r²SCAN gives molybdomenite (PbSeO3) a highest zone-centre vibrational wavenumber excluding the longitudinal-optical (LO) shift of 793 cm-1, a dominant Raman peak position (120–400 cm⁻¹ window) of 120 cm-1, a dS/dΩ of the strongest Raman line within 120–400 cm⁻¹ of 143.3 10⁻⁹ per cm and steradian, a total Raman efficiency S_tot in the 120–400 cm⁻¹ window without LO lines of 397.1 10⁻⁹ per cm and steradian and an area of the most intense Raman band in the 120–400 cm⁻¹ range as a percentage of the full-spectrum area of 10 %.

Experimentally, SrMoO4 (I41/a) has a highest zone-centre phonon of 887 cm⁻¹ (powder, Raman). r²SCAN predicts that scheelite-type SrMoO4 (I41/a) has a highest zone-centre vibrational wavenumber excluding the longitudinal-optical (LO) shift of 902 cm-1, a dominant Raman peak position (120–400 cm⁻¹ window) of 326 cm-1, a dS/dΩ of the strongest Raman line within 120–400 cm⁻¹ of 148.5 10⁻⁹ per cm and steradian, a total Raman efficiency S_tot in the 120–400 cm⁻¹ window without LO lines of 379.4 10⁻⁹ per cm and steradian and an area of the most intense Raman band in the 120–400 cm⁻¹ range as a percentage of the full-spectrum area of 17 %.

r2SCAN+rVV10 predicts that Al2PBr3 (P21/m) has a highest zone-centre vibrational wavenumber excluding the longitudinal-optical (LO) shift of 529 cm-1, a dominant Raman peak position (120–400 cm⁻¹ window) of 144 cm-1, a dS/dΩ of the strongest Raman line within 120–400 cm⁻¹ of 358.2 10⁻⁹ per cm and steradian, a total Raman efficiency S_tot in the 120–400 cm⁻¹ window without LO lines of 769.1 10⁻⁹ per cm and steradian and an area of the most intense Raman band in the 120–400 cm⁻¹ range as a percentage of the full-spectrum area of 30 %.

r²SCAN gives Rb2SbCl2F3 (Cmc21) a highest zone-centre vibrational wavenumber excluding the longitudinal-optical (LO) shift of 535 cm-1, a dS/dΩ of the strongest Raman line within 120–400 cm⁻¹ of 8.2 10⁻⁹ per cm and steradian, a total Raman efficiency S_tot in the 120–400 cm⁻¹ window without LO lines of 45.4 10⁻⁹ per cm and steradian and an area of the most intense Raman band in the 120–400 cm⁻¹ range as a percentage of the full-spectrum area of 3 %.